First-principles data

When hexagonal zinc telluride [P63mc] is calculated with GW (G0W0 from r2SCAN), the computed band gap Eg is 2.49 eV. In the lab, ZnTe (P63mc) shows a band gap of 2.3 eV (nanostructure, micro-photoluminescence of single nanowires at room temperature).

When B2 Cl1 F1 Se2 [Amm2] is calculated with LDA, the heat of formation is -0.85 eV atom⁻¹.

When rock salt hafnium nitride [Fm-3m] ([111] axis strained uniaxially by +0.8%) is calculated with optB88-vdW, the computed band gap Eg is 0.00 eV. In experiments on unstrained HfN (Fm-3m), the band gap is 0 eV (a metal, no gap).

When Mn3FeRh2 [P4/mmm] is calculated with OFR2, the net magnetization is 1.87 μB per atom.

We ran LDA on ScRhS [F-43m] and found that its bulk modulus is 145 GPa.

When Rh1 W1 [Pmma] (ε_biax = -1.2% in the (010) plane) is calculated with HSE06, the V/N is 14.2 Å^3/atom.

When Br2 Ca4 P1 Sb1 [P2/m] (fixed Ca4PAsBr2 cell) is calculated with r2SCAN+SOC, the computed band gap Eg is 0.97 eV.

When Al4 Pt1 [R-3m] is calculated with rev-vdW-DF2, the density of electronic states g(E) within roughly 0.2 eV on either side of the Fermi level is 0.385 states/eV per atom.

When Mg1 N1 Na1 [Ama2] is calculated with GGA-PBEsol, the density of electronic states g(E) within roughly 0.2 eV on either side of the Fermi level is 0.256 states/eV per atom.

We ran MACE-MPA-0+D3(BJ) (machine-learned potential) on O4 Sn3 Zn1 [Amm2] (-3% biaxial strain parallel to (001), zero out-of-plane strain) and found that its min. optical phonon freq. at Γ (imag. as negative) is 42.05 cm⁻¹.

When HfNiSn [P63/mmc] is calculated with GGA-PBEsol, the c-axis resistivity–mean free path product is 4.231 10⁻¹⁶ Ω m².

When Mo3 V1 [Immm] is calculated with mBEEF, the density of electronic states g(E) within roughly 0.2 eV on either side of the Fermi level is 0.492 states/eV per atom and the average Fermi velocity is 6.840 10⁵ m/s.

When Ir1 Ta1 Zr2 [Cmmm] is calculated with LDA (VWN), the density of electronic states g(E) within roughly 0.4 eV on either side of the Fermi level is 0.925 states/eV per atom.

When HgZn2In2O6 [R3m] is calculated with BEEF-vdW (remark: doubtful: it includes the strain energy of another functional's geometry), the heat of formation is -1.21 eV atom⁻¹.

When Hf2PtPd [Cmmm] is calculated with GGA-PBEsol (remark: doubtful: it relaxed to a cell whose proportions differ from the given one's by over 8%), the polycrystalline transverse sound velocity is 1.377 km/s and the elastic Debye temperature θD is 178.7 K.

When C1 Ga1 Mn1 Ta1 [P-3m1] is calculated with MACE-MPA-0 (machine-learned potential), the min. optical phonon freq. at Γ (imag. as negative) is 68.28 cm⁻¹.